DFT results

Within MACE-MPA-0 (machine-learned potential), vacancy-ordered double perovskite PtCs<sub>2</sub>Cl<sub>6</sub> is found to have an average volume per atom of 34.0 Å^3/atom. In the lab, PtCs2Cl6 (Fm-3m) shows a volume of 29.41 Å³/atom (diffraction).
Within PBE, the (11-20) surface of Ga3NAs2 (space group P3m1) (3.7 Å film) is found to have a CBM depth below vacuum of 3.25 eV.
MnP-type NiGe was studied in SevenNet-0 (machine-learned potential), where its E<sub>form</sub> equals -0.31 eV per atom.
the (10-10) Ge<sub>3</sub>Si surface (space group P6<sub>3</sub>mc, no. 186) (6.8 Å film, hydrogen-capped) was studied in WC, where its ionization potential equals 4.51 eV.
A neutral V<sub>Sc</sub> center in Sc<sub>2</sub>PBr<sub>3</sub> (space group P4/mmm, no. 123) (24-atom cell, from the pure elements) was studied in PBE, where its defect formation enthalpy ΔH<sub>f</sub> equals 3.45 eV.
the (110) NaCl-type NaBr surface (12.6 Å film) was studied in AM05, where its CBM depth below vacuum equals 1.87 eV. As measured, NaBr (Fm-3m) has an electron affinity of 0.4 eV (experimental parameter quoted from the review by Poole et al.).
Within PBE, a Cd<sub>Al</sub> center (next to 9 Al and 2 Ru) in Al<sub>12</sub>CuRu (space group Amm2, no. 38) (1 in 48) is found to have an average DOS within approximately ±0.4 eV of the Fermi level of 0.400 states/eV per atom.
the (010) Al<sub>2</sub>LiNaSe<sub>4</sub> surface (space group C222<sub>1</sub>, no. 20) (9.6 Å film) was studied in PET-OMAD-S (machine-learned potential), where its specific surface energy equals 0.93 J/m^2.
the (11-20) CuPt-ordered Ga<sub>2</sub>PAs surface (8.0 Å film) was studied in PBE, where its calculated band gap E<sub>g</sub> equals 1.18 eV. Experimentally, bulk GaP0.5As0.5 (alloy, F-43m) has a band gap of 2.05 eV.
Nb substituting for Mo in ReMoO6 (space group P4mm) (1 in 4) was studied in PBEsol, where its average DOS within approximately ±0.4 eV of the Fermi level equals 0.166 states/eV per atom.
In<sub>2</sub>Sc<sub>2</sub>YN<sub>5</sub> (space group Imm2, no. 44) was studied in PBE, where its cell parameter a equals 3.316 Å, its lattice constant b equals 4.702 Å, its unit-cell parameter c equals 16.41 Å, its mass density equals 6.212 g/cm^3, its avg. NN distance r<sub>NN</sub> equals 2.295 Å and its shortest interatomic distance d<sub>min</sub> equals 2.231 Å.
Within LAK, a neutral V<sub>Si</sub> center in GeSiN<sub>2</sub>O (space group Cm, no. 8) (under -2.25% of biaxial strain in the (100) plane (on the ordered crystal's own axes), 30-atom cell) is found to have a total magnetic moment per cell of 4 μ_B and a largest local magnetic moment (spin contribution) of 0.760 μ_B.
Within WC, the (100) surface of WTiO4 (space group I-4m2) (3.9 Å film) is found to have a WF of 3.87 eV.
Within HSE06@PBE, the (11-20) PtK<sub>2</sub>C<sub>2</sub> surface (space group P-3m1, no. 164) (7.8 Å film) is found to have a calculated band gap E<sub>g</sub> of 1.16 eV.
Within PBE+D3(BJ), W<sub>3</sub>NbS<sub>4</sub>Te<sub>4</sub> (space group Pm, no. 6) is found to have a mass density of 8.410 g/cm^3, an avg. NN distance r<sub>NN</sub> of 2.529 Å, a cell parameter a of 5.822 Å, a lattice constant b of 3.301 Å, a unit-cell parameter c of 13.18 Å and a conventional unit-cell parameter β of 90.00 °.
Ga<sub>2</sub>Ni<sub>5</sub>FeN<sub>2</sub> (space group I4/mmm, no. 139) was studied in PBE, where its E<sub>form</sub> equals -0.14 eV per atom.